Computed values

KNaCdSnS4 in I-4 was studied in r2SCAN+rVV10 (remark: doubtful: it relaxed to a cell whose proportions differ from the given one's by over 8%), where its volume equals 26.0 Å³ per atom. Within PET-MAD-S 1.6 (machine-learned potential), Hf3N in P6322 is found to have a volume of 17.1 Å³ per atom. Within PET-OMAD-S+D3(BJ) (machine-learned potential), S8Se2Sn4Ti in C2/m is found to have a volume of 20.9 Å³ per atom. Within GGA-PBEsol, MoOsTa2 in Fm-3m is found to have a volume of 16.0 Å³ per atom. Within r²SCAN, Bi2CaLi4 in C2/m is found to have a volume of 23.1 Å³ per atom. Within PET-OMAD-S (machine-learned potential), In2LiMg4NaSe8 in Pm is found to have a volume of 27.1 Å³ per atom. Cu3Ga3O4S2 in P-1 was studied in GGA-PBEsol, where its volume equals 13.1 Å³ per atom. ErSe2Tl in R-3m was studied in PET-OMat-S (machine-learned potential), where its volume equals 29.1 Å³ per atom. cotunnite hafnium oxide was studied in HSE06, where its volume equals 9.9 Å³ per atom. Experimentally, HfO2 (P21/c) has a volume of 11.53 Å³/atom (diffraction). Within r2SCAN+D3(BJ), Hf3ZrSeTe7 in Cm is found to have a volume of 30.3 Å³ per atom. Within MACE-MPA-0 (machine-learned potential), Co5Fe in P-62m is found to have a volume of 11.1 Å³ per atom. Within HSE06, SrMg5Se6 in C2/m is found to have a volume of 22.1 Å³ per atom. Pb3S2Se in P21/m was studied in HSE06, where its volume equals 27.6 Å³ per atom. Within MACE-MPA-0 (machine-learned potential), Al5Sc6Zn in Cmmm is found to have a volume of 19.4 Å³ per atom. Within r²SCAN, PtSn2 in P21/c is found to have a volume of 23.3 Å³ per atom. Experiment gives PtSn2 (Fm-3m) a volume of 22.19 Å³/atom (diffraction). AuHLaP in P3m1 was studied in r²SCAN, where its volume equals 17.8 Å³ per atom.